Simulation summary

With DFT (PBE), we obtain for Sn_In (next to 4 Au, 2 Hf, 4 In and 2 Zr) in HfZr3Au6In6 (I-42m, tetragonal) (dopant: Sn, 16.7%) a lattice parameter a of 6.059 Å, a cell length c of 17.88 Å, an average distance from the dopant site to its 12 nearest neighbors of 3.115 Å and a relative change in volume per atom of 0.191 %.
With rigid-ion Morse (force field), we obtain for MgSiO3 perovskite a mean atomic volume of 8.7 Å³/atom. In the lab, it shows a volume of 8.13 Å³/atom (diffraction).
Calculations on the (110) surface of RhPtAl2 (P4/mmm) (11.0 Å film) with DFT (PBE) yield a computed bandgap energy of 0.00 eV.
With revTPSS, we obtain for MgIr2Si (Fm-3m, cubic) a DOS within ~0.4 eV of E_F of 0.426 states/eV per atom.
Calculations on Se_S (site 2 of 2) in 4H-ZnS (sublattice concentration 1/16) with DFT-LDA yield a ΔE_sub of 0.56 eV.
With DFT-LDA, we obtain for the (100) surface of Ge4Si (C2/m) (5.7 Å film, hydrogen-capped) (remark: doubtful: the cell's symmetry or starting geometry may have kept it from a lower structure) an electron affinity χ of 3.50 eV.
Calculations on the (010) surface plane of In2Ga2AlP5 (Cm, monoclinic) (slab thickness = 5.9 Å) with DFT (PBEsol) yield an electron affinity χ of 4.92 eV.
With DFT (PBE), we obtain for the (11-20) surface plane of CaAl2Si2 (P-3m1, trigonal) (slab thickness = 8.3 Å) an E_vac − E_VBM of 3.64 eV.
With r2SCAN meta-GGA, we obtain for MgCrO4 (Cmcm, orthorhombic) a computed bandgap energy of 2.50 eV.
Calculations on InFeO3 (P6_3/mmc, hexagonal) with RPBE yield a DOS within ~0.4 eV of E_F of 0.517 states/eV per atom, a spin polarization P close to the Fermi level of 0.49 % and a max. atomic spin moment m_s of 3.559 μ_B.
Calculations on Al_Zr (next to 3 S and 3 Se) in ZrSSe (P1, triclinic) (sublattice concentration 1/12) with rVV10 yield a lattice parameter a of 6.495 Å, a length of lattice vector b of 7.074 Å, a cell length c of 7.062 Å, an average distance from the dopant site to its 6 nearest neighbors of 2.556 Å and a relative change in volume per atom of -1.364 %.
With DFT (PBEsol), we obtain for a slab cut parallel to the (100) plane of CoCu4 (around 7 Å thick, {211} surface in the parent cubic setting, substitutional Ag on the outermost Cu sites) an average nearest-neighbor distance of 2.463 Å, a vertical height h between the lowest and highest atoms of 6.975 Å and a substituent–host nearest-neighbor distance in the film of 2.599 Å.